MS0 predicts that K4NiO4 (C2/m) (spins ferromagnetic) has a max. atomic spin moment m<sub>s</sub> of 0.967 μB.
MS2 gives ZrOTe (P63mc) a computed E<sub>g</sub> of 0.00 eV.
WC gives face-centered cubic Rh (under uniaxial strain of +1.2% in the [111] direction) a mean density of states in a window of roughly ±0.2 eV centred on E<sub>F</sub> of 1.344 states/eV per atom and a mean Fermi velocity ⟨v<sub>F</sub>⟩ of 5.970 10⁵ m/s.
TPSSh predicts that MnO<sub>8</sub>Sc<sub>2</sub>Te (Cmmm, no. 65) (FM ordering) has a total magnetic moment per atom of 0.25 Bohr magnetons per atom.
rVV10 predicts that FeCo3Ni3 (P63/m) (-3.6% biaxial strain in the (0001) plane, other dimensions held) has a total magnetic moment per atom of 1.29 Bohr magnetons per atom.
GW (G0W0@r2SCAN) predicts that I<sub>3</sub>InZn (C2/m, no. 12) has a computed E<sub>g</sub> of 4.02 eV.
MACE-MPA-0 (machine-learned potential) gives Ir<sub>6</sub>MnTa (P4/mmm, no. 123) a formation enthalpy of -0.43 eV atom⁻¹.
rigid-ion Morse (force field) gives rutile O<sub>2</sub>Sn a V/N of 12.0 Å³/atom. In experiments on O2Sn (P42/mnm), the volume is 11.97 Å³/atom (diffraction).